First-principles data

With HSE06, we obtain for V2MoPd in P4/mmm, tetragonal a volume of 14.1 Å³ per atom.

Calculations on Cu in Fm-3m with SevenNet-0 (machine-learned potential) yield a volume of 11.8 Å³ per atom. Experimentally, it has a volume of 11.83 Å³/atom (diffraction).

Calculations on FeSi in Pm-3m (+2% biaxial strain in the (111) plane) with MS0 yield a calculated band gap of 0.00 eV. When unstrained FeSi (B20 cubic chiral, P213) is measured, the band gap is 0.06 eV (single crystal, electrical resistivity).

Calculations on MgAuZn2Se4 in I-42m, tetragonal (-1.2% biaxial strain in the (001) plane) with PET-OMAD-S (machine-learned potential) yield a lowest optical phonon at the zone centre (negative if imaginary) of 35.99 cm⁻¹.

Calculations on Ca2SiO4 in Fddd with MACE-MPA-0 (machine-learned potential) yield a bulk modulus of 96 GPa. As measured, Ca2SiO4 (P21/c) has a bulk modulus of 103 GPa (powder).

Calculations on Sn3Pb3S2Se4 in C2 (+0.5% biaxial strain in the (010) plane) with PBEsol yield a volume of 26.5 Å³ per atom.

Calculations on CaIr3B in Pm-3m, cubic with AM05 yield a density of states within about 0.2 eV of the Fermi level of 0.390 states/eV per atom.

Calculations on ZrPdIn in P63/mmc, hexagonal with r²SCAN+SOC yield a density of states within about 0.2 eV of the Fermi level of 0.494 states/eV per atom.

With HSE06, we obtain for CsAgPo in P4/nmm (+2% biaxial strain in the (001) plane) a volume of 39.6 Å³ per atom.

Calculations on Sc3Pd2Ni in P4/mmm, tetragonal (-2% uniaxial strain along [110]) with r²SCAN yield a mean transverse strain of 0.678 %.

Calculations on PbSi3 in P3m1, trigonal with rSCAN yield a density of states within about 0.2 eV of the Fermi level of 0.133 states/eV per atom.

Calculations on BaCa2SeO6 in R-3, rhombohedral (-1% biaxial strain in the (0001) plane) with PBEsol yield a volume of 13.9 Å³ per atom.

With evGW0@r²SCAN, we obtain for Zn2InGa3O8 in R-3m, rhombohedral a calculated smallest direct gap of 4.262 eV.

Calculations on ScZr2N in Cmmm, orthorhombic with r²SCAN yield an energy of formation of -1.01 eV per atom.

With r²SCAN, we obtain for Pb4Se2STe in Cm, monoclinic a calculated smallest direct gap of 0.802 eV.

With PBEsol, we obtain for Hf2CN4 in P-3m1 a mean electron mass of 1.06 electron masses.

With PBEsol, we obtain for Li2ScBiTe4 in P2/m, monoclinic (on the lattice of Li2YBiTe4) (remark: without LO-TO splitting) a top optical phonon of 222 cm⁻¹.

Calculations on FePt2Hg in P4/mmm, tetragonal (on the lattice of FePt2Zn) with HSE06 (remark: without LO-TO splitting) yield a top optical phonon of 292 cm⁻¹.

With PBEsol, we obtain for Sr2IrPdN2 in Pmmm, orthorhombic a bulk modulus of 109 GPa.

Calculations on Ba2FeInO6 in Fm-3m, cubic with MACE-MPA-0 (machine-learned potential) (remark: not the ground state; without LO-TO splitting) yield a top optical phonon of 552 cm⁻¹.

With MACE-MPA-0+D3(BJ) (machine-learned potential), we obtain for Sb4Se4TeS in P2/m, monoclinic (-1% biaxial strain in the (001) plane) a volume of 26.4 Å³ per atom.

With LC-ωPBE, we obtain for BaSrPb in F-43m, cubic a calculated band gap of 4.24 eV.

With r²SCAN, we obtain for Mg5ZnO6 in P4/mmm, tetragonal (at 1.5 GPa) a volume of 9.3 Å³ per atom.

Calculations on K2GaO2F in P-3m1, trigonal with r²SCAN yield a density of 4.097 g/cm³, a mean distance to the nearest neighbour of 2.300 Å, a lattice constant a of 3.138 Å, a lattice constant c of 9.452 Å and a mean distance from the Ga site to its 6 nearest neighbours of 2.073 Å.

With r²SCAN, we obtain for TiVC in P4/nmm (on the lattice of TiVN) a mean distance to the nearest neighbour of 1.982 Å and a mean distance from the C site to its 6 nearest neighbours of 2.101 Å.

Calculations on BaSrScAsO6 in F-43m with PBEsol yield a volume of 12.2 Å³ per atom.

With PBEsol, we obtain for YAgS2 in C2 a volume of 21.2 Å³ per atom.

Calculations on MgInZr8Cu2 in I4/mmm, tetragonal with HSE06 yield a volume of 21.1 Å³ per atom.

With PBEsol, we obtain for RbMgP3O6 in R3 an elastic constant C13 of 21.33 GPa, an elastic constant C33 of 112.0 GPa, an elastic constant C44 of 25.29 GPa, a Poisson's ratio (Hill average) of 0.220, a longitudinal speed of sound in a polycrystal of 4.678 km/s and a transverse speed of sound in a polycrystal of 2.802 km/s.

With SCAN, we obtain for lonsdaleite Si (+2% biaxial strain in the (11-20) plane, other dimensions held) a calculated smallest direct gap of 1.300 eV. Experiment gives unstrained Si (phase not stated) a smallest direct gap of 3.4 eV (4.2 K, at the Γ point).

Calculations on CuPt-ordered Ga2PAs in R3m, rhombohedral (+0.5% biaxial strain in the (0001) plane) with HSE06 yield a calculated band gap of 1.83 eV. When unstrained Ga2PAs (alloy, F-43m) is measured, the band gap is 2.0 eV (300 K).

With r²SCAN, we obtain for Ti4GaSn in P-6m2, hexagonal a lowest optical phonon at the zone centre (negative if imaginary) of 84.89 cm⁻¹.